Simulation summary

gadolinium orthoferrite (GdFeO3)
functional: r2SCAN+U
volume: 11.5 Å³ per atom
measured: volume 11.50 Å³/atom (diffraction)

Sc6O5N in #123
functional: r2SCAN
volume: 11.0 Å³ per atom

Li2Ca6Sc4O11 in #47
functional: r2SCAN
volume: 12.7 Å³ per atom

MgZn7Se8 in #216
functional: HSE06
volume: 23.6 Å³ per atom

AcNbO4 in I41/a
functional: r2SCAN
volume: 15.3 Å³ per atom

MoB2O6 in #5
functional: HSE06
volume: 14.0 Å³ per atom

3R-MoSeS in R3m
functional: vdW-DF-cx
volume: 18.6 Å³ per atom

ZrN in #194
functional: r2SCAN+rVV10
volume: 12.0 Å³ per atom
measured: ZrN (Fm-3m): volume 11.99 Å³/atom (diffraction)